| Compound | Space group | System | Functional | Remark | Result | experimental value |
|---|---|---|---|---|---|---|
| Li2AlGaI8 | No. 5 | -0.75% uniaxial strain along [001] | HSE06 | - | theoretical band gap 3.8 eV | - |
| HfScAu8Zn2 | P-1 | - | r²SCAN | - | volume 17 Å³ per atom | - |
| TiMo3S5Te3 | No. 156 | - | HSEsol+SOC | - | theoretical band gap 0.0 eV | - |
| Mg6In2C | No. 123 | - | GGA-PBEsol | - | resistivity at 300 K 13 μΩ cm | - |
| yttrium dialuminide | No. 191 | +1% biaxial strain in the (0001) plane | MACE-MPA-0 (machine-learned potential) | - | volume 21 Å³ per atom | - |
| ScPdSi | P-62m | - | MACE-MPA-0 (machine-learned potential) | - | elastic constant C44 87.06 GPa; Poisson's ratio (Hill average) 0.270; longitudinal speed of sound in a polycrystal 5.920 km/s; transverse speed of sound in a polycrystal 3.324 km/s; elastic Debye temperature 432.0 K | ScPdSi (orthorhombic TiNiSi type, Pnma): Debye temperature = 354 K (calorimetric, heat capacity) |
| Cd3PbSn2S6 | No. 6 | - | GGA-PBEsol | - | volume 22 Å³ per atom | - |
| Zn3STe2 | No. 164 | - | HISS | - | theoretical band gap 0.0 eV | - |
| Ti4InC2P | No. 187 | - | HISS | - | volume 13 Å³ per atom | - |
| YMoSn | No. 129 | - | r²SCAN | - | density of states within about 0.2 eV of the Fermi level 0.978 states/eV per atom | - |
| spinel nickel germanate | - | - | mTASK | - | net moment 0.6 μB per atom | - |
| ilmenite-type lithium niobate | No. 148 | -0.5% biaxial strain in the (0001) plane | HSE06+BSE | - | binding energy of the lowest direct exciton 0.989 eV; energy of the lowest bright exciton 4.553 eV; refractive index at 589 nm with excitons 2.216 | unstrained LiNbO3 (R3c): refractive index = 2.3 (at 515 nm) |
| HfNiP | P63/mmc | - | PBEsol+DMFT | - | largest lasting moment of a d shell in the paramagnet 0.052 μB; largest instantaneous moment of a d shell 0.984 μB; mass enhancement of the quasiparticles 1.083 | - |
| BaCuAs | No. 187 | on the lattice of BaCuP | PET-OMAD-S (machine-learned potential) | without LO-TO splitting | top optical phonon 232 cm⁻¹ | - |
| RaB2H6 | No. 160 | - | r²SCAN | - | hole mass (harmonic mean over directions) 1.239 m_e | - |
| CdSnS2 | No. 186 | - | LDA | - | volume 25 Å³ per atom | - |